Computed values

When Ba2SrMoO6 in C2/m is calculated with r²SCAN, the high-frequency relative permittivity is 4.36, the phonon contribution to the static permittivity is 24.6, the optical refractive index is 2.09, the birefringence Δn is 0.006, the reflectivity below the band gap is 0.124 and the α_e is 19.9 Å³ per formula unit.
We ran HSE06 + spin-orbit coupling on mobile holes (h⁺) in PbTe2 in Pa-3 and found that its maximum power factor divided by relaxation time at 600 K with a Seebeck coefficient magnitude of at least 100 μV/K is 6.8 ×10¹⁰ W/(m K² s) and its maximum power factor divided by relaxation time at 900 K with a Seebeck coefficient magnitude of at least 100 μV/K is 13 ×10¹⁰ W/(m K² s).
When CsCl-type CoSi in Pm-3m is calculated with r²SCAN, the vibrational Helmholtz energy A_vib at 50 K is 49 meV atom⁻¹, the vibrational Helmholtz energy A_vib at 100 K is 48 meV atom⁻¹, the vibrational Helmholtz energy A_vib at 200 K is 38 meV atom⁻¹, the vibrational Helmholtz energy A_vib at 298 K is 20 meV atom⁻¹, the vibrational Helmholtz energy A_vib at 600 K is -78 meV atom⁻¹ and the vibrational Helmholtz energy A_vib at 1000 K is -264 meV atom⁻¹.
We ran HSE on Bi2NiPtO6 in R3 and found that its high-frequency relative permittivity is 6.58, its optical refractive index is 2.57, its birefringence Δn is 0.073, its reflectivity below the band gap is 0.193 and its α_e is 19.5 Å³ per formula unit.
When CaBiRuO6 in P-31c (at T = 600 K) is calculated with r²SCAN, the median MFP of heat-carrying phonons is 17 nm, the median velocity of the phonons responsible for heat conduction is 2.5 km/s and the median lifetime of the phonons responsible for heat conduction is 6.3 ps.
We ran r2SCAN+U on Cr 2p3/2 in alpha-Cr2O3 and found that its binding energy with respect to the top of the valence band is 576.90 eV.
When Rb2TiF6 in P63mc is calculated with r²SCAN (remark: without LO-TO splitting), the highest-frequency Γ mode without LO–TO splitting is 643 1/cm.
When MgZr(PO4)2·4H2O in P-1 is calculated with r²SCAN, the ω_max is 3774 1/cm, the highest zone-centre LO frequency is 3774 1/cm, the phonon band centre is 873 1/cm, the Debye temp. (from avg. phonon frequency) is 1675 K, the width of the widest forbidden frequency range between phonon bands is 1430 1/cm and the zero-point energy is 162.4 meV atom⁻¹.
We ran r²SCAN on K2Sn(NH2)6 in R-3 and found that its averaged K self-IFC is 42 N/m, its averaged Sn self-IFC is 355 N/m, its averaged N self-IFC is 554 N/m and its averaged H self-IFC is 255 N/m.
We ran r²SCAN on LaAlGe in I41md and found that its phonon band centre is 172 1/cm, its Debye temp. (from avg. phonon frequency) is 331 K, its width of the widest forbidden frequency range between phonon bands is 124 1/cm, its zero-point energy is 32.1 meV atom⁻¹ and its gravimetric heat capacity at constant volume (298 K) is 0.292 J g⁻¹ K⁻¹. As measured, it has a Debye temperature of 436 K (LaPtSi-type tetragonal, calorimetric, heat capacity).
When K8TiAs4 in Fd-3m is calculated with r2SCAN+rVV10 (remark: without LO-TO splitting), the highest-frequency Γ mode without LO–TO splitting is 269 1/cm.
We ran HSE on antiperovskite Nd3InC and found that its n_i(300 K) is 8.5e+19 cm^-3, its n_i(600 K) is 2.4e+20 cm^-3 and its n_i(900 K) is 4.2e+20 cm^-3.
We ran r2SCAN+U on Co2V2O7 in C2/m (remark: without LO-TO splitting) and found that its highest-frequency Γ mode without LO–TO splitting is 909 1/cm.
When FeB2O4 in P-1 (at T = 600 K) is calculated with r2SCAN+U, the a-axis lattice thermal conductivity of a single 100 nm grain is 8.7 W m⁻¹ K⁻¹, the b-axis lattice thermal conductivity of a single 100 nm grain is 4.6 W m⁻¹ K⁻¹ and the c-axis κ_ph within one 100 nm crystallite is 4.5 W m⁻¹ K⁻¹.
When electrons in Sr2C3 in Fdd2 is calculated with r2SCAN + spin-orbit coupling (remark: The undoped crystal's own electrons and holes change the coefficient by 10 μV/K or more up to 10¹⁸ per cm³ at 900 K, and the second set's often at heavier doping and lower temperature too. Those values hang on the gap, and on giving electrons and holes the same relaxation time. r2SCAN usually makes a gap too narrow. HSE06 gives these bands a gap of 1.70 eV), the thermoelectric power (TEP) at 600 K with doping of 1e+18 per cubic centimetre is -718 μV K⁻¹, the thermoelectric power (TEP) at 600 K with doping of 1e+19 per cubic centimetre is -520 μV K⁻¹, the thermoelectric power (TEP) at 600 K with doping of 1e+20 per cubic centimetre is -322 μV K⁻¹ and the thermoelectric power (TEP) at 600 K with doping of 1e+21 per cubic centimetre is -130 μV K⁻¹.
We ran r2SCAN + spin-orbit coupling on mobile holes (h⁺) in ZrW2O8 in P-3m1 and found that its thermoelectric power (TEP) at 300 K with doping of 1e+18 per cubic centimetre is 787 μV K⁻¹, its thermoelectric power (TEP) at 300 K with doping of 1e+19 per cubic centimetre is 588 μV K⁻¹, its thermoelectric power (TEP) at 300 K with doping of 1e+20 per cubic centimetre is 390 μV K⁻¹ and its thermoelectric power (TEP) at 300 K with doping of 1e+21 per cubic centimetre is 196 μV K⁻¹.